Calculated properties

Compound, Space group, Case, Functional, Remark, Highest zone-center phonon frequency [cm⁻¹], experimental value
MgCdSi₂P₄, "I4̄, #82", -1.2% biaxial strain parallel to (001), GGA-PBEsol, without LO-TO splitting, 480, -
Ag₅Al, "P4/mmm, #123", -0.75% strain applied along the [100] axis, EAM (force field), without LO-TO splitting, 242, -
CuHg₂GaS₄, "I4̄, #82", -, GGA-PBEsol, without LO-TO splitting, 336, -
HfCoCuSi2, I-4m2, on the lattice of HfRhCuSi2, r²SCAN, without LO-TO splitting, 444, -
Cs2NaZnF6, Fm-3m, -, vdW-DF-C09, without LO-TO splitting, 374, -
Zr₂S, "P6₃/mmc, #194", -, PET-OMAD-S (machine-learned potential), without LO-TO splitting, 324, -
Hf3ZrSe5Te3, P3m1, -, rVV10, without LO-TO splitting, 232, -
CuIr₃, "Cmmm, #65", -, HSE, without LO-TO splitting, 224, -
η-AuSn4, Ccce, +3% uniaxial strain along [100], r²SCAN, without LO-TO splitting, 133, -
K3MgCuBiO6, C2, -, HSE, without LO-TO splitting, 573, -
InSbS3, C2/m, -, HSE06+D3(BJ), without LO-TO splitting, 334, -
RbMgAgTe2, I-4m2, "+1% uniaxial strain along [001], other dimensions held", r²SCAN, without LO-TO splitting, 250, -
rutile tin dioxide, "P4₂/mnm, #136", -, HSE, without LO-TO splitting, 776, "highest zone-centre phonon 779.2 cm⁻¹ (rutile, powder, Raman)"
1T-TiS2, P-3m1, -1% uniaxial strain along [11-20], GFN1-xTB (tight binding), doubtful: it relaxed to a cell whose proportions differ from the given one's by over 8%; without LO-TO splitting, 313, -
LaSc2H3At6, Cm, on the lattice of LaSc2F3At6, r2SCAN+D3(BJ), without LO-TO splitting, 878, -
HfRhPtIn, "I4̄m2, #119", -, PET-OMat-S (machine-learned potential), without LO-TO splitting, 176, -
CsLuTeSe, "R3m, #160", -, GGA-PBEsol, without LO-TO splitting, 157, -
Ti₅Ta, "Cmmm, #65", -, EAM (force field), without LO-TO splitting, 288, -
TiV₃Ru₄, "P4/mmm, #123", -, MACE-MPA-0 (machine-learned potential), without LO-TO splitting, 299, -
SICl, "P1, #1", in the unit cell of SeICl, HSE06+D3, without LO-TO splitting, 507, -
Mn₂OsSi, "Pmmm, #47", +1.2% biaxial strain parallel to (100), GGA-PBEsol, doubtful; without LO-TO splitting, 361, -
In3GaSe3S, Cm, +0.5% uniaxial strain along [001], rVV10, without LO-TO splitting, 262, -
Hf2ZrGa3Al6, Fmmm, -, r²SCAN, without LO-TO splitting, 341, -
strontium peroxide, "Cmcm, #63", -, r²SCAN, without LO-TO splitting, 888, "SrO2 (I4/mmm): highest zone-centre phonon 865 cm⁻¹ (powder, Raman)"